First-principles data

Ta2WMoS8 [Pmm2]
functional: PBE+D3(BJ)
mean atomic volume: 18.1 Å3/atom

zinc-blende gallium monophosphide
functional: PW91
remark: doubtful
electron effective mass: 0.10 m₀
expt.: electron mass = 0.34 m_e (zincblende)

LiInPI [R3m, #160], at 2 GPa
functional: GLLB-SC
remark: doubtful
directionally averaged hole effective mass (harmonic mean): 0.435 m₀

KLaHfPbO6 [F-43m]
functional: PBE
remark: doubtful
directionally averaged hole effective mass (harmonic mean): 1.417 m₀

zinc-blende copper monobromide, uniaxial strain ε = +1% along [111]
functional: PBE+D3(BJ)
min. optical phonon freq. at Γ (imag. as negative): 149.8 1/cm

α-cristobalite silicon(IV) oxide [P41212, #92], uniaxial ε_[001] = -1.5%, ε⊥ = 0
functional: non-SCC DFTB (tight binding)
remark: without LO-TO splitting
ω_max(Γ): 1174 1/cm
expt.: unstrained SiO2 (P41212): highest zone-centre phonon = 1196 cm⁻¹ (powder, infrared spectroscopy)

MgZnSe2 [R3m], -0.75% biaxial strain in the (0001) plane
functional: HSE06@PBE
computed band gap: 2.80 eV

Sn5ZnO6 [Cm, #8]
functional: MACE-MPA-0 (machine-learned potential)
E_form: -1.35 eV atom⁻¹

YTaO4 [I41md]
functional: PBE
directionally averaged hole effective mass (harmonic mean): 2.163 m₀
Voigt–Reuss–Hill shear modulus: 67.19 GPa
polycrystalline Young's modulus (Hill): 178.8 GPa
C11: 368.3 GPa
C12: 18.10 GPa
expt.: YTaO4 (P2/c): Young's modulus = 182 GPa (film, nanoindentation)

gallium monotelluride (GaTe), isolated sheet, both in-plane lattice constants changed by +6%
functional: r2SCAN
strain energy per atom: 55.80 meV atom⁻¹
average in-plane stress (tensile positive): 3.720 N/m

matlockite (PbFCl) [P4/nmm, #129]
functional: PBE
min. optical phonon freq. at Γ (imag. as negative): 37.53 1/cm

LaYAl2O6 [P4/mmm, #123], (001) biaxial strain, ε∥ = +3%, ε⊥ = 0
functional: PBE
strain energy per atom: 25.39 meV atom⁻¹
average in-plane normal stress (+ tensile, − compressive): 11.96 GPa

ordered Ge0.5Si0.5O2 [C2, #5], +3% (001) biaxial strain
functional: SevenNet-l3i5 (machine-learned potential)
mean atomic volume: 17.2 Å3/atom

Lu2IrCoC2 [Pmmm, #47]
functional: PBEsol
computed band gap: 0.00 eV

RuCo2NiSi8 [R3m, #160], at 5 GPa
functional: r2SCAN
cell length a: 3.744 Å
unit-cell parameter c: 38.06 Å
calculated density: 5.416 g/cm3
⟨dNN⟩: 2.276 Å
shortest Ru–neighbor distance in the first coordination shell: 2.370 Å
first-shell Ru bond distance (max.): 2.534 Å

Ga2AlAs3 [P-4m2, #115]
functional: GFN1-xTB (tight binding)
mean atomic volume: 23.2 Å3/atom